First-principles data

| Compound | Space group | System | observed | Theory | Remark | Result |
|---|---|---|---|---|---|---|
| ZnS | P63/mmc | - | ZnS (4-layer polytype, P63mc): volume = 19.81 Å³/atom (diffraction) | GGA-PBEsol | - | mean atomic volume 16.0 Å3/atom |
| Fe$_3$Pt$_3$PdNi$_5$ | Pm, #6 | - | - | GGA-PBE | - | mean atomic volume 12.9 Å3/atom |
| Zr$_3$Se$_2$S$_4$ | P$\bar{1}$, #2 | (001) plane strained biaxially by -0.5% | - | r2SCAN+D3(BJ) | - | calculated E$_{gap}$ 0.92 eV |
| Sr$_2$RuFeO$_6$ | P4/mmm, #123 | +1.5% [110] uniaxial strain | - | GGA-PBEsol | - | average DOS within approximately ±0.2 eV of the Fermi level 0.425 states/eV per atom; electron spin polarization in an energy window around E$_F$ 21.28 %; maximum local spin moment 2.979 μ_B; E$_{strained}$ − E$_{unstrained}$ 1.459 meV/atom; uniaxial normal stress (compression negative) 2.518 GPa |
| ordered Ga$_{0.75}$In$_{0.25}$N | I4/mmm, #139 | - | - | GGA-PBEsol | - | ΔH$_f$ -0.01 eV/atom |
| W$_2$IrPt | Pmm2, #25 | +1% [010] uniaxial strain | - | GGA-PBEsol | - | mean atomic volume 15.0 Å3/atom |
| ErNi4In | F-43m, cubic | - | - | GGA-PBEsol | - | mean atomic volume 13.8 Å3/atom |
| Ga$_3$AlSb$_2$As$_2$ | Pmm2, #25 | (100) plane strained biaxially by +1% | - | PET-OMat-S (machine-learned potential) | - | mean atomic volume 27.2 Å3/atom |
| TiPt$_3$Se$_8$ | C2/m, #12 | (100) plane strained biaxially by -1.2% | - | r2SCAN+D3(BJ) | - | mean atomic volume 21.6 Å3/atom |
| K$_2$FeAlF$_7$ | Imma, #74 | - | - | PBE+U | - | ΔH$_f$ -3.29 eV/atom |
| antifluorite magnesium plumbide | - | at 2 gigapascals | - | GGA-PBE | - | average DOS within approximately ±0.2 eV of the Fermi level 0.090 states/eV per atom |
| ordered Cd$_{0.5}$Zn$_{0.5}$Se | P$\bar{4}$m2, #115 | - | - | Stillinger-Weber (force field) | - | G$_H$ 29.46 GPa; polycrystalline Young's modulus (Hill) 75.85 GPa; C$_{11}$ 110.4 GPa; C$_{12}$ 31.61 GPa; C$_{13}$ 40.90 GPa; C$_{33}$ 87.85 GPa |
| 4H-silicon carbide | P6$_3$mc, #186 | - | - | LDA | doubtful: it includes the strain energy of another functional's geometry | energy difference ΔE with respect to the R$\bar{3}$m phase -649.5 meV/atom |
| ZrTiO4 | P21 | - | ZrTiO4 (alloy, Pbcn): band gap = 3.65 eV (diffuse reflectance at room temperature) | GGA-PBE | - | calculated minimum direct band gap 2.650 eV |
| Cd$_7$SSe$_2$Te$_4$ | Cm, #8 | - | - | SevenNet-0 (machine-learned potential) | without LO-TO splitting | highest phonon wavenumber at q = 0 (without LO–TO splitting) 228 1/cm |
| BaCaTi$_2$O$_6$ | P4mm, #99 | - | - | GGA-PBE | - | mean atomic volume 13.1 Å3/atom |
| ZrMn$_4$Al$_8$ | I4/mmm, #139 | - | - | r²SCAN | - | lattice parameter a 8.639 Å; cell length c 4.839 Å; crystallographic density D$_x$ 4.844 g/cm^3; mean nearest-neighbour distance 2.538 Å; shortest Zr nearest-neighbour distance 2.947 Å; longest Zr–neighbour distance in the first coordination sphere 3.285 Å |
| CrFeNi$_2$ | Pmmm, #47 | (001) plane strained biaxially by -0.8% | - | GGA-PBE | - | lattice parameter a 2.493 Å; unit-cell edge length b 3.607 Å; cell length c 4.988 Å; crystallographic density D$_x$ 8.338 g/cm^3; mean nearest-neighbour distance 2.490 Å; shortest Ni nearest-neighbour distance 2.487 Å |
| ordered InSb$_{0.8}$As$_{0.2}$ | Imm2, #44 | - | - | PET-MAD-S 1.6 (machine-learned potential) | without LO-TO splitting | highest phonon wavenumber at q = 0 (without LO–TO splitting) 206 1/cm |
| zirconium nitride (ZrN) | P6$_3$/mmc, #194 | (0001) plane strained biaxially by -3% | - | WC | - | min. optical phonon freq. at Γ (imag. as negative) 191.2 1/cm |
| iron (Fe) | Fm$\bar{3}$m, #225 | - | Fe (Im-3m): bulk modulus = 170 GPa (isothermal) | LDA | doubtful | incompressibility 349 GPa |
| Mg$_2$Cd$_2$SeTe$_3$ | Fmm2, #42 | (001) plane strained biaxially by +0.8% | - | GGA-PBEsol | - | min. optical phonon freq. at Γ (imag. as negative) 42.85 1/cm; mean electronic dielectric constant ε$_∞$ 6.802; n$_{avg}$ (long-wavelength limit, mean over directions) 2.608 |
| SiGe$_2$ | P$\bar{3}$m1, #164 | - | - | GGA-PBEsol | - | crystallographic density D$_x$ 4.411 g/cm^3; mean nearest-neighbour distance 2.396 Å; lattice parameter a 3.949 Å; cell length c 9.666 Å; average Si-site bond length (4 nearest neighbors) 2.395 Å |
| antifluorite lithium telluride | Fm$\bar{3}$m, #225 | at 0.5 gigapascals | - | r2SCAN+D3(BJ) | - | electron band mass 0.34 mₑ |
| Hf3ZrO8 | Amm2 | +1.5% biaxial strain in the (001) plane, other dimensions held | - | SevenNet-0+D3(BJ) (machine-learned potential) | - | E$_{strained}$ − E$_{unstrained}$ 8.934 meV/atom; mean in-plane stress (negative in compression) 8.372 GPa |
| lithium metathiogermanate (Li$_2$GeS$_3$) | Cc, #9 | - | - | GGA-PBEsol | doubtful | electron band mass 1.14 mₑ |
| MgBiSbSe$_4$ | C2/m, #12 | +2% [100] uniaxial strain | - | GGA-PBE | - | mean atomic volume 28.5 Å3/atom |
| β-sodium disulfide | - | (0001) plane strained biaxially by +2% | - | GLLB-SC | - | electron band mass 0.65 mₑ |
| TaCrAlC | P6$_3$mc, #186 | - | - | MACE-MPA-0 (machine-learned potential) | - | G$_H$ 116.5 GPa; polycrystalline Young's modulus (Hill) 291.3 GPa; C$_{11}$ 338.6 GPa; C$_{12}$ 120.4 GPa; C$_{13}$ 119.7 GPa; C$_{33}$ 351.0 GPa |
| NbNi$_2$Ga | P4/mmm, #123 | - | - | GGA-PBEsol | - | mean atomic volume 12.8 Å3/atom |
| RuCoNi$_2$ | R$\bar{3}$m, #166 | with the lattice vectors of FeCoNi$_2$ | - | GGA-PBEsol | - | mean nearest-neighbour distance 2.424 Å; average Ru-site bond length (12 nearest neighbors) 2.492 Å |
| Al3P2As | P3m1 | +0.5% uniaxial strain along [0001] | - | GFN1-xTB (tight binding) | - | E$_{strained}$ − E$_{unstrained}$ 0.211 meV/atom; uniaxial normal stress (compression negative) 0.613 GPa |